DFT results

Q: What does LDA give for SnGeC₃ (R3m)?
A: The average volume per atom is 12.0 Å³ per atom.

Q: What does PET-OMAD-S (machine-learned potential) give for W4Mo (R-3m) (-1% biaxial strain in the (0001) plane)?
A: The average volume per atom is 15.5 Å³ per atom.

Q: What does r²SCAN give for GaAl₃N₄ (P4̄m2) (at 10 GPa)?
A: The average volume per atom is 10.2 Å³ per atom.

Task: estimate the SevenNet-l3i5 (machine-learned potential) result for manganese metagermanate ilmenite (at 5 GPa).
Answer: average volume per atom 10.6 Å³ per atom
Experimentally, MnGeO3 (Pbca) at ambient pressure has a volume of 12.07 Å³/atom (diffraction).

Q: What does GGA-PBE give for La₄PdNiO₈ (C2/m) (at 4.5 GPa) (remark: not the ground state)?
A: The average volume per atom is 14.2 Å³ per atom.

Task: estimate the GGA-PBE result for CuAu-ordered GaAlAs2 (P-4m2).
Answer: average volume per atom 23.6 Å³ per atom

Q: What does SevenNet-l3i5 (machine-learned potential) give for Mn6AlIn (Pm-3)?
A: The average volume per atom is 12.5 Å³ per atom.

Q: What does GGA-PBEsol give for Zn₆S₅Te (P3m1)?
A: The average volume per atom is 20.6 Å³ per atom.

Task: estimate the GGA-PBEsol result for Mg₃Sb₂As₂P₂ (Cmm2) (+0.5% uniaxial strain along [010]).
Answer: average volume per atom 26.5 Å³ per atom

Q: What does PBE+D3(BJ) give for WMoS₂Se₂ (P6̄m2)?
A: The average volume per atom is 18.5 Å³ per atom.

Task: estimate the GGA-PBE result for BaPbTi₂O₆ (Amm2).
Answer: average volume per atom 13.2 Å³ per atom

Task: estimate the PBE+D3(BJ) result for Sn₃ReS₆Se₂ (P3m1).
Answer: average volume per atom 21.2 Å³ per atom

Q: What does PBEsol+D3 give for demicheleite-(I) (bismuth sulfoiodide)?
A: The average volume per atom is 28.8 Å³ per atom.
Experiment gives BiSI (Pnma) a volume of 29.62 Å³/atom (diffraction).

Task: estimate the GGA-PBE result for monoclinic sodium hydroxide (-1% biaxial strain in the (001) plane).
Answer: average volume per atom 11.0 Å³ per atom
In experiments on unstrained NaOH (P21/m), the volume is 10.98 Å³/atom (diffraction).

Q: What does LDA give for Li₂TaNbO₆ (R3) (+3.6% uniaxial strain along [0001])?
A: The average volume per atom is 10.4 Å³ per atom.

Q: What does r²SCAN give for Pb₂Mg₂SeTe₃ (Pmmm)?
A: The average volume per atom is 29.7 Å³ per atom.

Q: What does EAM (force field) give for Pt2Al3 (P-3m1)?
A: The average volume per atom is 16.4 Å³ per atom.

Q: What does PET-OMAD-S (machine-learned potential) give for Sn₂Ge₃Si₃ (Pm) (+2.4% biaxial strain in the (001) plane)?
A: The average volume per atom is 25.2 Å³ per atom.

Q: What does GGA-PBEsol give for B2 cobalt aluminide (at 2.5 GPa)?
A: The average volume per atom is 11.2 Å³ per atom.

Task: estimate the SevenNet-l3i5 (machine-learned potential) result for Zn₅STe₄ (R3m).
Answer: average volume per atom 27.7 Å³ per atom

Q: What does PET-MAD-S 1.6 (machine-learned potential) give for BaCaTi₂O₆ (P4/mmm) (+3% biaxial strain in the (001) plane)?
A: The average volume per atom is 12.6 Å³ per atom.

Task: estimate the PBE+U result for NdHoNi₂O₆ (P4/mmm).
Answer: average volume per atom 10.8 Å³ per atom

Task: estimate the GGA-PBEsol result for CdZn2S3 (P3m1).
Answer: average volume per atom 21.0 Å³ per atom

Task: estimate the GGA-PBE result for GaB₃P₄ (P4̄3m).
Answer: average volume per atom 13.8 Å³ per atom

Task: estimate the GFN1-xTB (tight binding) result for Ga₅P₂As₃ (R3m).
Answer: average volume per atom 23.4 Å³ per atom

Q: What does PW91 give for CSi₂O₆ (C222)?
A: The average volume per atom is 11.9 Å³ per atom.

Q: What does GGA-PBE give for CoNiSn₄ (P4/nmm)?
A: The average volume per atom is 20.4 Å³ per atom.

Q: What does SevenNet-0 (machine-learned potential) give for Ca₃BPO₃ (P6₃/mmc)?
A: The average volume per atom is 16.7 Å³ per atom.

Q: What does PET-MAD-S 1.6 (machine-learned potential) give for RuCo₂Ni₂Si₁₀ (I4mm) (at 4 GPa)?
A: The average volume per atom is 12.8 Å³ per atom.

Q: What does WC give for ScAgO₃ (Pm3̄m)?
A: The average volume per atom is 12.5 Å³ per atom.

Task: estimate the PBE+D3(BJ) result for SnMoS₃Se (P3m1).
Answer: average volume per atom 20.1 Å³ per atom

Q: What does GGA-PBE give for silver telluride (F4̄3m) (at 2 GPa)?
A: The average volume per atom is 23.6 Å³ per atom.
Measurements on Ag2Te (P21/c) at ambient pressure find a volume of 22.56 Å³/atom (297 K, diffraction).